First-principles data

Crystal, Symmetry, Case, Method, Remark, Result, experiment
α-SnSe, Pnma, -0.75% uniaxial strain along [001], r2SCAN+rVV10, -, a-axis length 11.61 Å; length of lattice vector b 4.142 Å; c-axis length 4.538 Å; density 6.015 g/cm³; average nearest-neighbor distance 2.754 Å; minimum first-shell coordination distance d_min of Se 2.754 Å, "SnSe (orthorhombic Pnma layered): a = 11.48, b = 4.15, c = 4.43 Å (ceramic, 300 K, Pnma setting, XRD, on the paper's own axes); unstrained SnSe (orthorhombic, Pnma): density 6.179 g/cm³ (300 K)"
rhombohedral InBi3S6, No. 160, at a pressure of 1.5 GPa, r2SCAN+D3(BJ), -, a-axis length 3.933 Å; c-axis length 54.11 Å; density 6.420 g/cm³; average nearest-neighbor distance 2.704 Å; minimum first-shell coordination distance d_min of In 2.543 Å; distance from indium to the furthest atom in its first coordination sphere 2.824 Å, -
cubic Al2Ho, No. 227, -, PBEsol+SOC, "not the ground state; doubtful: the cells may differ in a second way, such as a distortion that only some of them made, so their differences needn't come from the stated change", net magnetic moment μ 1.18 μB per atom, "net moment 3.05 μB/atom (at 2 K, on a single crystal)"
Nb5CoZn4, P4/mmm, -, PBEsol, -, lowest optical-branch frequency at the BZ center (negative for an imaginary mode) 63.92 1/cm, -
orthorhombic Os3Mo, No. 59, -, OFR2, -, mean density of states in a window of roughly ±0.2 eV centred on E_F 0.790 states/eV per atom, -
rhombohedral MgGaInO4, No. 160, +1.6% isotropic strain within the (0001) plane, LDA, doubtful, m_h* (harmonic average over directions) 2.553 m0, -
monoclinic Cd4PbS3Se2, No. 12, -, HSE06, -, calculated minimum direct band gap 1.894 eV, -
trigonal GaCuP2Se6, No. 163, -, LDA, doubtful: it includes the strain energy of another functional's geometry, E_f -0.16 eV atom⁻¹, -
PtCo3Ni, R3m, -1.5% uniaxial strain along [010], HSE06, doubtful: the cell isn't fully relaxed, net magnetic moment μ 1.46 μB per atom, -
hexagonal Ti4PbZnN2, No. 187, -, rVV10, -, volume 14.5 Å³ per atom, -
InSbSe2, R3m, -, r2SCAN+rVV10, -, m_h* (harmonic average over directions) 0.172 m0, -
rhombohedral Al4PtCoRh2, No. 166, -2% isotropic strain within the (0001) plane, HISS, -, mean density of states in a window of roughly ±0.2 eV centred on E_F 0.129 states/eV per atom; spin polarization near E_F 29.78 %; largest atomic spin magnetic moment 1.653 μB, -
rhombohedral Zn3Be2S5, No. 160, at a pressure of 10 GPa, r2SCAN, -, m_e* 0.40 m0, -
rhombohedral Al2GaNi4Y, No. 166, -, PBEsol, without LO-TO splitting, ω_max(Γ) 352 1/cm, -
double perovskite PtNiLa2O6, -, ferromagnetically ordered, r2SCAN, -, E_f -2.43 eV atom⁻¹, -
Mn2S3, R-3c, -, r2SCAN, -, net magnetic moment μ 0.00 μB per atom, -
Na2PbHfSe4, P2/m, -, PET-OMat-S (machine-learned potential), without LO-TO splitting, ω_max(Γ) 182 1/cm, -
ZrMn6Ge6, P6/mmm, spins parallel, HSE06, -, net magnetic moment μ 1.75 μB per atom, -
trigonal MgMoNbC, No. 164, -, PBEsol, without LO-TO splitting, ω_max(Γ) 668 1/cm, -
tetragonal Sr2Cs2PAs, No. 99, -, PBEsol, -, G_Hill 8.60 GPa; modulus of elasticity (Hill average) 22.53 GPa; elastic constant C11 37.90 GPa; elastic constant C12 6.04 GPa; elastic constant C13 13.76 GPa, -
Ta3NbAl12, Im-3m, -, SevenNet-0 (machine-learned potential), -, B_0 125 GPa, -
A15 PtMo3, No. 223, -, PBEsol+DMFT, -, maximum dynamically screened moment of a d shell in the paramagnetic state 0.122 μB; largest instantaneous d-electron local moment 1.778 μB; mass enhancement factor 1.121, -
ZrTaNb, P3m1, -, TPSS, -, mean density of states in a window of roughly ±0.2 eV centred on E_F 1.432 states/eV per atom; mean carrier speed at the Fermi energy 2.900 10⁵ m/s, -
monoclinic HgCs2Se2, No. 12, -, PBEsol, -, minimum first-shell coordination distance d_min of Hg 2.431 Å; distance from mercury to the furthest atom in its first coordination sphere 2.431 Å, -